Computed values

Na₂SO₄ [C2]; hybrid DFT (HSE06); heat of formation: -1.82 eV per atom; vs experiment: Na2SO4 (II): formation enthalpy -330.9 kcal/mol (298 K)
Fe₂TiSi [I4/mmm]; DFT (r2SCAN); heat of formation: -0.47 eV per atom
Pd3Pt2ZnSe [Pmm2]; DFT-PBEsol; heat of formation: -0.29 eV per atom
Bi₂In₂Te₂Se₃ [R-3m]; r2SCAN+rVV10; heat of formation: -0.43 eV per atom
PtGeSe [Pca2₁]; hybrid DFT (HSE06); heat of formation: -0.67 eV per atom
NaMg2Pd2Pt [Cmmm]; DFT (r2SCAN); heat of formation: -0.44 eV per atom
NbRu₃B [Pm-3m]; DFT (r2SCAN); heat of formation: -0.29 eV per atom
Ta₂WB₆ [P6/mmm]; rev-vdW-DF2; heat of formation: -0.46 eV per atom
CuHS [P4/nmm]; r2SCAN+D4; heat of formation: -0.13 eV per atom
ScNbB₄ [P6/mmm]; DFT (r2SCAN); heat of formation: -0.97 eV per atom
Zn₃Be₂Te₅ [C2]; hybrid DFT (HSE06); heat of formation: -0.56 eV per atom
La2RuCu [Fm-3m]; DFT-PBEsol; heat of formation: -0.10 eV per atom
LiYbCu₂P₂ [P-3m1]; DFT (r2SCAN); heat of formation: -0.83 eV per atom
RaIr₂Si₂ [I4/mmm]; DFT-PBEsol; heat of formation: -0.73 eV per atom
Sb2Se3 [P-3m1]; hybrid DFT (HSE06); heat of formation: -0.23 eV per atom; vs experiment: Sb2Se3 (Pnma): formation enthalpy -30.5 kcal/mol (298 K, high-temperature calorimetry)
Sr₂MgZn₃ [P-6m2]; DFT (r2SCAN); heat of formation: -0.16 eV per atom
MgAs₂P₂ [P2₁/c]; DFT (r2SCAN); heat of formation: -0.32 eV per atom
Sb₂PoTe₂ [P-3m1]; rev-vdW-DF2; heat of formation: -0.06 eV per atom
Rb₁₀Cu₇Hg₅Te₂₀ [P-4m2]; DFT (r2SCAN); heat of formation: -0.53 eV per atom
Cs₂SnVBr₆ [Fm-3m]; r2SCAN+U+rVV10; heat of formation: -1.45 eV per atom
Sr₂AlSbO₆ [R3]; hybrid DFT (HSE06); heat of formation: -2.49 eV per atom
Li₄WO₅ [I4/m]; hybrid DFT (HSE06); heat of formation: -2.21 eV per atom
Ac₂BiTe [R-3m]; DFT (r2SCAN); heat of formation: -1.56 eV per atom
Zr₆IrPb₂ [P-62m]; DFT (r2SCAN); heat of formation: -0.48 eV per atom
NaPbBiSe₃ [Pm]; r2SCAN+rVV10; heat of formation: -0.78 eV per atom
SrAuSi₃ [I4mm]; DFT (r2SCAN); heat of formation: -0.37 eV per atom
TlAgS [Pnma]; DFT (r2SCAN); heat of formation: -0.29 eV per atom; vs experiment: formation enthalpy -72.91 kJ/mol (298 K, EMF)
Ba₂BiO₂(AsO₄) [Cmc2₁]; DFT-PBEsol; heat of formation: -2.12 eV per atom
Li₂Zr₅Se₈ [C2/m]; DFT (r2SCAN); heat of formation: -1.51 eV per atom
SnI₂O₆F₂ [P2₁]; r2SCAN+rVV10; heat of formation: -1.12 eV per atom
Li₂CoAlO₄ [R-3m]; r2SCAN+U; heat of formation: -2.37 eV per atom
Ga₂SnAs₂ [Imm2]; DFT (r2SCAN); heat of formation: -0.28 eV per atom